First-principles data

At the DFT (LDA) level, trigonal ordered Ba0.5Sr0.5Mg2Bi2 [P-3m1, trigonal] (m/n superlattice, m = 1, n = 1) (remark: doubtful: it includes the strain energy of another functional's geometry) shows a ΔH_f of -0.66 eV/atom. According to DFT-PBE, rhombohedral ScInGaAlO6 [R3, rhombohedral] (m/n superlattice, m = 2, n = 2) has an atomic volume of 10.8 Å³ per atom. At the PBE+D3(BJ) level, Pt2SeSTe2 [P3m1] (1 + 1 superlattice) shows an atomic volume of 21.0 Å³ per atom. At the r2SCAN+rVV10 level, a two-dimensional structure of ordered In0.5Ga0.5Se0.5Te0.5 (two monolayers in the same orientation, selenium above gallium) (remark: doubtful) shows an EA of 3.59 eV. At the r2SCAN+D3(BJ) level, trigonal ordered In0.75Ga0.25Se0.5S0.5 [P3m1, trigonal] shows a ΔH_f of -0.70 eV/atom. According to PET-OMat-S (machine-learned potential), hexagonal FeNi2 [P-6m2, hexagonal] has an elastic constant C44 of 64.74 GPa, a highest Γ-point phonon frequency of the simulation cell of 292.9 cm^-1, a ν_VRH of 0.295, a polycrystalline longitudinal sound velocity of 5.552 km s⁻¹, a transverse wave speed c_T in a polycrystalline solid of 2.994 km s⁻¹ and a Debye temperature from elastic constants of 446.5 K. At the HSE06@PBE level, CsSnBrCl2 perovskite [P4/mmm, tetragonal] shows a calculated band gap of 1.07 eV. As measured, CsSnBrCl2 (alloy, Pm-3m) has a band gap of 2.42 eV (diffuse reflectance). According to MACE-MPA-0 (machine-learned potential), HfSnGeSiO8 [I-4] (1 + 1 superlattice) has an elastic constant C44 of 38.49 GPa, a highest Γ-point phonon frequency of the simulation cell of 825.1 cm^-1, a ν_VRH of 0.359, a polycrystalline longitudinal sound velocity of 6.305 km s⁻¹, a transverse wave speed c_T in a polycrystalline solid of 2.957 km s⁻¹ and a Debye temperature from elastic constants of 454.6 K.